First-principles data

strontianite (strontium carbonate) by r2SCAN meta-GGA → formation energy per atom -2.46 eV atom⁻¹; vs lab value: formation enthalpy = -2.5255 eV/atom (298 K)
alpha-potassium lutetium tungstate by PBE+U → formation energy per atom -2.65 eV atom⁻¹
melilite-type Sr2CdGe2OS6 by optB88-vdW → formation energy per atom -1.34 eV atom⁻¹
C49 zirconium disilicide by r2SCANh → formation energy per atom -0.68 eV atom⁻¹; vs lab value: formation enthalpy = -159.4 kJ/mol (orthorhombic, 298 K)
AlB2-type scandium diboride in P6/mmm by revPBE+D3 → formation energy per atom -0.97 eV atom⁻¹; vs lab value: formation enthalpy = -307 kJ/mol (298 K, solute-solvent drop calorimetry)
Cs2Cd3Te4 in Ibam by r2SCAN+rVV10, corrected for spin-orbit coupling → formation energy per atom -0.87 eV atom⁻¹
cubic niobium-tin by rVV10 → formation energy per atom -0.13 eV atom⁻¹; vs lab value: NbSn0.3333 (alloy, Pm-3n): formation enthalpy = -21.59 kJ/mol (298 K, Knudsen effusion mass spectrometry at high temperature)
δ-NaAsSe2 by rVV10 → formation energy per atom -0.55 eV atom⁻¹
PdGa in P213 by r2SCAN meta-GGA → formation energy per atom -0.65 eV atom⁻¹; vs lab value: formation enthalpy = -143.2 kJ/mol (powder, direct synthesis calorimetry)
In2BP3O12 in P63/m by BLYP → formation energy per atom -2.10 eV atom⁻¹
Tm2ZnS4 in Pnma by rVV10 → formation energy per atom -1.77 eV atom⁻¹
Ba2YInTe5 in Cmc2_1 by MS2 → formation energy per atom -1.40 eV atom⁻¹
Ba3InS4Cl in I4/mcm by GGA-PBEsol → formation energy per atom -1.85 eV atom⁻¹
Ba4Ge3S9Cl2 in P6_3 by r2SCAN+D3 → formation energy per atom -1.64 eV atom⁻¹
A15 Zr3Au in Pm-3n by vdW-DF3-opt2 → formation energy per atom -0.38 eV atom⁻¹
CdCl2-type CoCl2 in R-3m by BLYP (remark: it relaxed far from the starting structure) → formation energy per atom -0.67 eV atom⁻¹; vs lab value: formation enthalpy = -313 kJ/mol, or -1.08 eV/atom (298 K, assessed thermochemical data)